Simulation summary

With PBE, we obtain for Y3TlZnP4 [P-43m] a hole effective mass (harmonic mean over directions) of 0.816 m0.

With GLLB-SC, we obtain for cubic tricesium antimonide (ε_[110] = -2.4%, uniaxial) (remark: doubtful) a hole effective mass (harmonic mean over directions) of 0.888 m0.

Calculations on 2H-tungsten(IV) selenide ((0001) in-plane biaxial strain of +1%) with GFN1-xTB (tight binding) yield a hole effective mass (harmonic mean over directions) of 0.710 m0, an elastic strain energy of 2.361 meV per atom and a direction-averaged in-plane stress σip (positive for tension) of 1.955 GPa. In experiments on WSe2 (1H monolayer, P63/mmc), the hole mass is 0.42 m_e (monolayer, doped, scanning SET compressibility).

With r2SCAN+D3(BJ), we obtain for WSe3 (tungsten triselenide) [P4/ncc] (-1.5% biaxial strain in (001), no Poisson relaxation) a hole effective mass (harmonic mean over directions) of 1.520 m0, an elastic strain energy of 7.006 meV per atom and a direction-averaged in-plane stress σip (positive for tension) of -2.609 GPa.

Calculations on HfSiO4 (hafnium(IV) silicate) [P321] with r2SCAN yield a hole effective mass (harmonic mean over directions) of 1.540 m0.

Calculations on MnPSe3 (manganese selenophosphate) [R-3] (shear strain of +4.5% between the [11-20] and [1-100] directions) with rev-vdW-DF2 (remark: doubtful) yield a hole effective mass (harmonic mean over directions) of 1.028 m0.

Calculations on CdPbO2 [P4mm] with revPBE (remark: doubtful) yield a hole effective mass (harmonic mean over directions) of 0.704 m0.

Calculations on ordered In0.75Ga0.25Se0.5S0.5 [P3m1] with PBE+D3 yield a hole effective mass (harmonic mean over directions) of 0.204 m0.

With PBE, we obtain for GeSi2O6 [C222] (+1% uniaxial strain along [010]) (remark: doubtful) a hole effective mass (harmonic mean over directions) of 2.857 m0.

With PBEsol, we obtain for ordered MgS0.8Se0.2 [I-4m2] (remark: doubtful) a hole effective mass (harmonic mean over directions) of 1.000 m0.

With LAK, we obtain for LaBiAl2O6 [P4/mmm] (remark: doubtful) a hole effective mass (harmonic mean over directions) of 1.252 m0.

With PBE, we obtain for ordered Zn0.5Cd0.5S0.5Se0.5 [Pm] (ε_[010] = +2%, uniaxial) a hole effective mass (harmonic mean over directions) of 0.265 m0, an elastic strain energy of 1.677 meV per atom and a uniaxial stress σ (positive in tension) of 1.161 GPa.

With PBEsol, we obtain for H2HgGeO4 [Pmc21] a hole effective mass (harmonic mean over directions) of 1.690 m0.

Calculations on CdSnO3 [R32] with RPBE (remark: doubtful) yield a hole effective mass (harmonic mean over directions) of 1.739 m0.

Calculations on CsRbAgAsCl6 [F-43m] (keeping the CsRbAgSbCl6 lattice) with TPSS yield a hole effective mass (harmonic mean over directions) of 0.503 m0.

With PBEsol+U, we obtain for In6CrO12 [R-3] a hole effective mass (harmonic mean over directions) of 7.060 m0.

Calculations on HfGeO4 (hafnium germanate) [Cmmm] with r2SCAN yield a hole effective mass (harmonic mean over directions) of 1.713 m0.

Calculations on Al4AsSb3 [R3m] (+3% biaxial strain in the (0001) plane) with r2SCAN yield a hole effective mass (harmonic mean over directions) of 0.203 m0, an elastic strain energy of 19.17 meV per atom and a direction-averaged in-plane stress σip (positive for tension) of 3.517 GPa.

Calculations on Y3Sc2GaN6 [Cm] with r2SCAN yield a hole effective mass (harmonic mean over directions) of 0.440 m0.

Calculations on TiO2 (titanium(IV) oxide) [P6222] ((10-10) in-plane biaxial strain of -1%) with GFN1-xTB (tight binding) (remark: doubtful) yield a hole effective mass (harmonic mean over directions) of 2.631 m0. Measurements on unstrained TiO2 (anatase, I41/amd) find a hole mass of 0.8 m_e (298 K).

Calculations on WMo3O12 [Pm] with r2SCAN+SOC yield a hole effective mass (harmonic mean over directions) of 1.749 m0.

With r2SCAN, we obtain for smithsonite (zinc(II) carbonate) (under an applied pressure of 5 GPa) a hole effective mass (harmonic mean over directions) of 1.624 m0.

Calculations on Al3As2Sb [I-4m2] (ε_[001] = +0.75%, uniaxial) with AM05 yield a hole effective mass (harmonic mean over directions) of 0.205 m0, an elastic strain energy of 0.273 meV per atom and a uniaxial stress σ (positive in tension) of 0.485 GPa.

With PW91, we obtain for wurtzite cadmium(II) selenide a hole effective mass (harmonic mean over directions) of 0.166 m0. Measurements on it find a hole mass of 0.6 m_e (density-of-states).